W3Ta3PtAg in Pmmm by PBEsol -> compression modulus 256 GPa
NaAlSiO4 in P63 by SevenNet-l3i5 (machine-learned potential) (remark: without LO-TO splitting) -> top zone-centre optical mode 1103 1/cm
PbSi5C2Ge4 in Pm by PET-MAD-S 1.6 (machine-learned potential) -> lowest optical phonon frequency at Γ (imaginary shown as negative) 31.52 1/cm
ordered PtGe0.25Si0.75 in Cmc2_1, +1% biaxial strain in the (001) plane, other dimensions held by PET-OMAD-S (machine-learned potential) -> strain energy per atom 3.589 meV atom⁻¹, mean in-plane stress σ∥ (positive = tensile) 3.668 GPa
Pb2ZrTiO6 in Pmm2 by BLYP (remark: doubtful: it relaxed to a cell whose proportions differ from the given one's by over 8%) -> transverse acoustic velocity vT in polycrystalline form 1.972 km/s, Debye temperature from elastic wave velocities 262.5 K
rock salt TiN in Fm-3m by PET-MAD-S 1.6 (machine-learned potential) (remark: without LO-TO splitting) -> top zone-centre optical mode 535 1/cm
InTe, sheet by r²SCAN+D4+SOC -> EA 3.72 eV
ordered Si0.125Ge0.875 in P-43m, -1.5% biaxial strain in the (001) plane by B3PW91 (remark: doubtful: the step to a band edge, which was taken from another method's bands, may not hold here) -> calculated band gap Eg 1.07 eV
WMoS2Se2 in P3m1 by GW (G₀W₀@PBE) -> calculated band gap Eg 1.16 eV [experiment: WMoS2Se2 (alloy, P63/mmc): optical gap = 1.74 eV (nanostructure, UV-Vis absorbance)]
arsenopyrite FeAsS by LDA -> electron band mass 2.69 m_e
In2Al5AsSb4P2 in Cm, +1% uniaxial strain along [100], other dimensions held by MACE-MPA-0 (machine-learned potential) -> strain energy per atom 0.727 meV atom⁻¹, uniaxial stress σ (positive in tension) 0.850 GPa
AsF5 in I4/m, +0.8% biaxial strain in the (001) plane by LDA -> average volume per atom 12.0 Å3/atom [experiment: unstrained AsF5 (P63/mmc): volume = 15.42 Å³/atom (diffraction)]
NaAgNb2O6 in R3 by r2SCAN (remark: doubtful) -> directionally averaged hole effective mass (harmonic mean) 2.042 m_e
ordered Mg0.4Zn0.6O in Imm2 by AM05 -> calculated Eg^dir 1.572 eV [experiment: Mg0.4Zn0.6O (alloy, wurtzite, P63mc): optical gap = 4.35 eV (film, 298 K, direct-gap plot, excitonic edge, barrier layer, optical transmittance)]
MoPtS4 in P-6m2 by rVV10 -> average volume per atom 19.3 Å3/atom
In3Ga2AlSb6 in Cm by r2SCAN -> directionally averaged hole effective mass (harmonic mean) 0.067 m_e
Ti3Al5 in Pmmm, +3% biaxial strain in the (001) plane by PBE -> average volume per atom 16.6 Å3/atom
LiCaMg2 in P4/mmm, +3.6% biaxial strain in the (001) plane by PBE -> out-of-plane strain ε⊥ for the (001) orientation -2.830 %
BaHg2SnSe4 in I222 by HSE06@PBE (remark: doubtful: the step to a band edge, which was taken from another method's bands, may not hold here) -> calculated Eg^dir 0.521 eV
Al4C2Ge in R3m, at 12 GPa by LDA -> cell parameter a 3.124 Å, c 31.32 Å, ρ_calc 3.849 g/cm3, average distance from each atom to its closest neighbor 2.043 Å, shortest center-to-vertex distance in the Ge coordination polyhedron 2.425 Å, longest Ge bond length in the first coordination shell 2.425 Å
GaHg in P213 by PET-OMAD-S (machine-learned potential) -> formation energy per atom 0.06 eV per atom
TaNbSe5 in Pmm2 by PBE -> average volume per atom 26.6 Å3/atom
Fe3Co2Ni in P4/mmm by PBE -> electronic density of states near the Fermi level (within about 0.2 eV) 1.041 states/eV per atom, spin polarization ratio near the Fermi energy -71.38 %, maximum spin magnetic moment on a single atom 2.789 Bohr magnetons
ordered AlAs0.25Sb0.75 in R3m by PBEsol -> lowest optical phonon frequency at Γ (imaginary shown as negative) 41.58 1/cm